formula  space group  system  functional  remark  result  observed
AgCuCdSiTe4  I-4, No. 82  temperature: 300  Boltzmann equation in PBEsol  -  directionally averaged lattice thermal conductivity κl at room temperature from the phonon BTE with PBEsol force constants 2.45 W/(m·K); PBEsol Boltzmann-transport lattice thermal conductivity κl along the lowest-κ direction at room temperature 2.22 W/(m·K); max/min anisotropy ratio of κ_lat at room temperature from Boltzmann transport calculations using the PBEsol functional 1.15; phonon ⟨Γ/ω⟩ at room temperature (PBEsol, BTE) 2.61 %; relative contribution of phonon coherences to the lattice thermal conductivity at room temperature (BTE, PBEsol) 3.09 %  -
half-Heusler ScAuSn  F-43m  -  r²SCAN+rVV10  -  B0 105 GPa  -
BeCdGe2Sb4 (001)  I-4, No. 82  -  r2SCAN meta-GGA  may be polar  surface energy γ 0.67 J m⁻²  -
Sc3AsTe2  C2/m, No. 12  -  r2SCAN meta-GGA  -  hyperbolic window width ΔE 0.23 eV; metric chroma (C*) 3; CIE L* 59.7; a* -1; yellowness (b*) -3; lowest of the three principal plasma energies 2.51 eV  -
clinopyroxene ZnSiO3  C2/c  -  Boltzmann equation in r²SCAN  -  fraction of the phonon thermal conductivity carried by interband tunneling at room temperature (r2SCAN BTE) 15.84 %; κL,max/κL,min at room temperature (r2SCAN, BTE) 2.56; r2SCAN BTE phonon thermal conductivity κph in the direction of poorest heat conduction at room temperature 2.33 W/(m·K); mean ratio of phonon line width to phonon frequency at room temperature (DFT-BTE, r2SCAN) 2.96 %; average lattice thermal conductivity at room temperature (r2SCAN) 3.56 W/(m·K)  -
GeMo2O8  P2/c, No. 13  -  HSE06 hybrid DFT  -  magnetization M 0.00 Bohr magnetons per atom  -
rhombohedral perovskite BiAlO3  -  -  r²SCAN0  -  E_f -2.25 eV atom⁻¹  -
double perovskite barium magnesium tungstate  Fm-3m, No. 225  -  r²SCAN+rVV10  -  ρ 7.28 g/cm3; signed distance to the hull of all other phases (positive above) -63 meV per atom; cohesive energy per atom 6.26 eV atom⁻¹  -
Fe4Pd5  I4/mmm, No. 139  -  r²SCAN+DMFT at 600 K with a fixed double counting  -  resistivity change with the assumed scattering rate scaled by 0.1 4 %; paramagnetic PF (DMFT, 600 K) 0.9 μW/(cm K²); electronic contribution to the thermal conductivity of the paramagnetic phase at 600 K (DMFT) 13.7 W/(m·K)  -
ordered Cd0.5Zn0.5Te (100)  I-42d, No. 122  -  r2SCAN meta-GGA  -  surface energy γ 0.39 J m⁻²  -
HoSnBi  Cmcm, No. 63  -  r²SCAN+rVV10  -  E_f -0.67 eV atom⁻¹  -
Sr2Cu(AsO4)2  C2/m, No. 12  -  r²SCAN+U  -  cell volume per atom 15.4 Å^3/atom  -
MoIr7  Fm-3m, No. 225  -  r²SCAN, with independent particles  -  k (film, λ = 193 nm) 2.24; film refractive index at 193 nm 0.92; film thickness required to reach an optical density of 3 at 193 nm 51 nm  -
Na4Ge2Te5  P-1  -  r2SCAN meta-GGA  -  cell volume per atom 31.3 Å^3/atom  volume 31.18 Å³/atom (diffraction)
CeOs2RhB2  Cmmm, No. 65  -  r2SCAN meta-GGA  -  cell volume per atom 13.4 Å^3/atom  -
Sr2Au9Zn3  C222, No. 21  -  Meep, on r²SCAN+rVV10  -  wire-grid polarizer extinction ratio at 365 nm 17.9 dB; 365 nm transmittance as a wire-grid polarizer 62 %  -
chalcopyrite copper aluminum disulfide  -  -  r²SCAN+rVV10  -  ρ 3.53 g/cm3; signed distance to the hull of all other phases (positive above) -53 meV per atom; cohesive energy per atom 4.48 eV atom⁻¹  density 3.47 g/cm³ (chalcopyrite)
NdYCl3  C2/m, No. 12  -  r2SCAN meta-GGA  -  optical dielectric constant calculated with r2SCAN 7.20  -
MgFeCr4O8  F-43m, No. 216  -  r²SCAN+U, with HSE06's ε∞  -  static dielectric constant κ 11.3  -
NaMn3I8  R-3m, No. 166  -  Boltzmann equation in r²SCAN+rVV10  -  wave-like tunneling fraction of the lattice thermal conductivity at room temperature from r2SCAN with van der Waals corrections 14.37 %; mean relative phonon linewidth at room temperature (dispersion-corrected r2SCAN) 5.7 %  -
PbSnSe2  R-3m, No. 166  -  r²SCAN+rVV10  -  ρ 7.20 g/cm3; signed distance to the hull of all other phases (positive above) 26 meV per atom; cohesive energy per atom 3.54 eV atom⁻¹; total density of states (TDOS) at EF 0.00 per eV per atom  -
Ga27As25N2  P1, No. 1  -  r2SCAN meta-GGA  -  shear modulus 49 GPa; tensile modulus 121 GPa  -
ZrGe2O6  P4_2/mnm, No. 136  temperature: 300  HSE06 hybrid DFT  -  largest eigenvalue of the κl tensor at room temperature (HSE06 + BTE) 12.42 W/(m·K); average lattice thermal conductivity without isotope scattering at room temperature from the Boltzmann transport equation using HSE06 11.16 W/(m·K); HSE06-BTE ratio of four-phonon to total scattering for heat-conducting modes at room temperature 3.3 %; phonon MFP at 50% of cumulative κL at room temperature from the HSE06 Boltzmann transport equation 18.2 nm; κL along a at room temperature (HSE06, BTE) 10.20 W/(m·K); HSE06 phonon thermal conductivity in the b direction at room temperature from Boltzmann transport theory 10.20 W/(m·K)  -
KNd2S3  P6_3/mmc, No. 194  -  r2SCAN meta-GGA  -  E_f -2.18 eV atom⁻¹  -